PBEsol predicts that tetragonal RhCuAl2 (P4/mmm, No. 123) has a bulk elastic modulus of 167 GPa. PBEsol predicts that trigonal SbCuS2 (P3m1, No. 156) has a bulk elastic modulus of 82 GPa. Experiment gives SbCuS2 (Pnma) a bulk modulus of 49 GPa (single crystal, synchrotron single-crystal XRD in neon). PET-OMAD-S (machine-learned potential) predicts that CsK3Cl4 (Pm-3m) has a bulk elastic modulus of 18 GPa. PET-OMAD-S (machine-learned potential) gives wurtzite beryllium oxide (at 12 GPa) a bulk elastic modulus of 261 GPa. Experimentally, BeO (P63mc) at ambient pressure has a bulk modulus of 220.1 GPa (adiabatic). PET-OMAD-S (machine-learned potential) gives bcc rubidium (at 2 GPa) a bulk elastic modulus of 8 GPa. Experimentally, Rb (bcc, Im-3m) at ambient pressure has a bulk modulus of 2.5 GPa. PBEsol predicts that cubic LuIn3 (Pm-3m, No. 221) has a bulk elastic modulus of 63 GPa. PET-OMAD-S+D3(BJ) (machine-learned potential) gives cubic Li8Se3O (Pm-3m, No. 221) a bulk elastic modulus of 48 GPa. PET-OMAD-S (machine-learned potential) gives CdHgSe2 (P-4m2) a bulk elastic modulus of 51 GPa. PBEsol predicts that B2 MgAg (Pm-3m, No. 221) (at 2.5 GPa) has a bulk elastic modulus of 84 GPa. When MgAg (beta', Pm-3m) at ambient pressure is measured, the bulk modulus is 65.5 GPa (single crystal, 300 K, from single-crystal elastic constants). PET-OMAD-S (machine-learned potential) gives tetragonal Ga2AlSb3 (I-4m2, No. 119) a bulk elastic modulus of 48 GPa. PBE gives B2 YZn a bulk elastic modulus of 62 GPa. As measured, it has a bulk modulus of 64.2 GPa (single crystal, from single-crystal elastic constants). SevenNet-0 (machine-learned potential) gives PdCd (P4/mmm) a bulk elastic modulus of 114 GPa.